First-principles data

Ag6InSb [P-6m2]; DFT-PBEsol; density of states within about 0.2 eV of the Fermi level 0.262 states/eV per atom
Sr4Sb2O [I4mm], -1% uniaxial strain along [001]; MN12-SX; calculated band gap 1.62 eV
tetragonal CaYIr₂ [P4/mmm, no. 123]; DFT-HSE06; volume 19.6 Å³/atom
hexagonal Pd₅Mg [P6̄2m, no. 189], on the lattice of Pd5Zn; DFT-HSE06; calculated band gap 0.00 eV
tetragonal WNi₃In₂ [P4/mmm, no. 123]; DFT-r2SCAN; lowest optical phonon at the zone centre (negative if imaginary) 80.88 cm⁻¹
tetragonal IrRuGe₄ [P4/mmm, no. 123]; MS0; density of states within about 0.2 eV of the Fermi level 0.657 states/eV per atom
rhombohedral YAuSTe [R3̄m, no. 166]; DFT-HSE06; lowest optical phonon at the zone centre (negative if imaginary) -31.73 cm⁻¹
tetradymite-type Bi₂Se₂Te; HSE06+D3(BJ); volume 28.9 Å³/atom [experiment: volume = 29.43 Å³/atom (diffraction)]